DFT results

Within PBEsol, PdCu5Ti2 (I4/mmm) (remark: doubtful: the cell and its end members may not have kept one structure) is found to have a formation energy referenced to the Pm-3m phases of TiPd3 and TiCu3 of 13.88 meV/atom.
MoPAs (Cmc21) (-0.75% biaxial strain in the (001) plane) was studied in r2SCAN, where its mean atomic volume equals 15.7 Å³ per atom.
Within optB88-vdW, HgSbP (Cm) is found to have a density of states within about 0.4 eV of the Fermi energy of 0.171 states/eV per atom.
Within TM, AlB4As5 (R3m) is found to have a density of states within about 0.2 eV of the Fermi energy of 0.099 states/eV per atom.
Within PBEsol, AuLaSrSTe2 (Cmcm) (biaxially strained by -1.6% in the (001) plane) is found to have a mean atomic volume of 27.3 Å³ per atom.
Within SevenNet-0+D3(BJ) (machine-learned potential), Ti3HfSe8 (P1) (remark: doubtful: it relaxed to a cell whose proportions differ from the given one's by over 8%) is found to have a bulk elastic modulus of 60 GPa.
Within AM05, Ba3In2O6 (I4/mmm) (+2% uniaxial strain along [110]) is found to have a calculated E_gap of 0.91 eV. Experimentally, unstrained Ba3In2O6 (tetragonal, I4/mmm) has a band gap of 2.8 eV (powder).
Within rVV10, N2Te3O (Cc) is found to have a mean atomic volume of 20.7 Å³ per atom.
MoSbBi (I4/mmm) (biaxially strained by +1% in the (001) plane) was studied in HSE06+D3(BJ), where its density of states within about 0.2 eV of the Fermi energy equals 0.457 states/eV per atom.
Al4Sb3As (R-3m) was studied in PBEsol, where its mean atomic volume equals 21.7 Å³ per atom.
Within r2SCAN0, GaFrO2 (I-42d) (fixed FrInO2 cell) (remark: doubtful) is found to have a calculated E_gap of 4.46 eV.
SrBa2S3 (P-3m1) was studied in PBEsol, where its average electron effective mass equals 0.42 m_e.
Ti2RhPtIn2 (P-6m2) was studied in r2SCAN, where its density of states within about 0.2 eV of the Fermi energy equals 0.551 states/eV per atom.
CdSiF6 (R-3) was studied in PET-MAD-S 1.6 (machine-learned potential), where its C44 equals 37.21 GPa, its ν (Hill average) equals 0.191, its longitudinal acoustic velocity (polycrystalline average) equals 3.604 km/s, its vt (polycrystal) equals 2.228 km/s and its Debye temperature from elastic constants equals 317.0 K.
AlSrSi (Cmcm) was studied in r2SCAN, where its ΔEf equals -0.29 eV/atom.
Within HISS+SOC, Y4S4TeSe (C2/m) is found to have a calculated E_gap of 2.91 eV.